Calculated properties

Q: What does revPBE give for CsTlBr3 (space group Fm-3m) (on the lattice of CsTlCl3)?
A: The theoretical band gap is 0.00 eV.

Q: What does r2SCAN meta-GGA give for BaMnO3 (space group R3m) (+3% biaxial strain in the (0001) plane)?
A: The theoretical band gap is 2.16 eV.

Q: What does GLLB-SC give for a sheet of HfZrSe4 (+1.2% uniaxial strain in its plane, at right angles to a shortest lattice vector)?
A: The theoretical band gap is 1.15 eV.

In the lab, unstrained YSe (Fm-3m) shows a band gap of 0 eV (a metal, no gap).
Task: estimate the r2SCAN meta-GGA result for rock-salt YSe (biaxial ε_∥ = +1.2%, (001) plane).
Answer: theoretical band gap 0.00 eV

When InN (phase not stated) is measured, the band gap is 0.7 eV (typical value).
Q: What does PBE0 give for InN (space group P63/mmc)?
A: The theoretical band gap is 0.58 eV.

Q: What does HSE06@PBE give for CuAu-ordered Ga₀.₅Al₀.₅N?
A: The theoretical band gap is 4.37 eV.

Q: What does revPBE give for YGaAl2N4 (space group P-42m)?
A: The theoretical band gap is 1.96 eV.

Measurements on BaTiO3 (tetragonal, P4mm) find a band gap of 3.2 eV.
Task: estimate the GW (G0W0 from LDA) result for rhombohedral BaTiO3 (space group R3m).
Answer: theoretical band gap 4.16 eV

Task: estimate the DFT-LDA result for GaSbP₂ (space group P3m1, trigonal) (same cell size and shape as GaAlP₂).
Answer: theoretical band gap 0.00 eV

In experiments on CdS (F-43m), the band gap is 2.5 eV (β, zincblende).
Task: estimate the B3PW91 result for cubic CdS (space group F4̄3m, cubic).
Answer: theoretical band gap 2.34 eV

Q: What does DFT (PBEsol) give for an atomically thin sheet of ordered CdS₀.₅Se₀.₅ (same cell size and shape as Sn₂SSe)?
A: The theoretical band gap is 0.42 eV.

Task: estimate the r2SCAN meta-GGA result for Na₃LiFe₄Se₈ (sodium lithium iron selenide) (space group P1, triclinic).
Answer: theoretical band gap 1.13 eV

Q: What does GLLB-SC give for HfSnO₄ (hafnium tin oxide) (space group Cmmm, orthorhombic) (-2.4% axial strain in the [001] direction)?
A: The theoretical band gap is 4.99 eV.

Q: What does r2SCAN+rVV10 give for ZrBr (zirconium bromide) (space group R3̄m, rhombohedral) (biaxial ε_∥ = +1.6%, (0001) plane)?
A: The theoretical band gap is 0.00 eV.

Task: estimate the HSE06@PBE result for Mg₃Al₂N₄ (magnesium aluminum nitride) (space group C2/c, monoclinic) (biaxial ε_∥ = +3%, (100) plane).
Answer: theoretical band gap 3.60 eV

In experiments on Sn (α), the band gap is 0.0 eV (0 K, direct).
Q: What does r2SCAN+SOC give for Sn (space group Fm-3m)?
A: The theoretical band gap is 0.00 eV.

In the lab, Y2O3 (cubic, Ia-3) shows a band gap of 5.6 eV.
Q: What does DFT (PBE) give for Y₂O₃ (yttrium oxide) (space group P6/mmm, hexagonal) (starting from the P321 structure)?
A: The theoretical band gap is 1.86 eV.

Q: What does DFT (PBEsol) give for intermetallic Ti₂WMoAl₁₂ (space group I4/mmm, tetragonal)?
A: The theoretical band gap is 0.00 eV.

Q: What does HSE06@PBE give for MgZnSe2 (space group P3m1) (+1.6% biaxial strain in the (0001) plane)?
A: The theoretical band gap is 2.49 eV.

Task: estimate the HSE06@PBE result for MoSTe (space group R3m) (-0.8% biaxial strain in the (0001) plane).
Answer: theoretical band gap 0.91 eV

Task: estimate the DFT (PBEsol) result for GeSiCSn (space group R3m) (+4.5% shear strain between [1-100] and [11-20]).
Answer: theoretical band gap 0.00 eV

Task: estimate the DFT (PBEsol) result for SnSi4Ge5 (space group Cm) (-1.5% uniaxial strain along [010]).
Answer: theoretical band gap 0.17 eV

Task: estimate the DFT (PBE) result for MgCd₂Zn₂S₅ (magnesium cadmium zinc sulfide) (space group R3m, rhombohedral) (6 GPa).
Answer: theoretical band gap 1.73 eV

When Ga1.5Al0.5O3 (alloy, monoclinic beta, C2/m) is measured, the band gap is 5.15 eV (film, XPS energy loss onset).
Task: estimate the GLLB-SC result for ordered Ga₁.₅Al₀.₅O₃ (space group Cm, monoclinic) (biaxial ε_∥ = +1.6%, (001) plane).
Answer: theoretical band gap 5.00 eV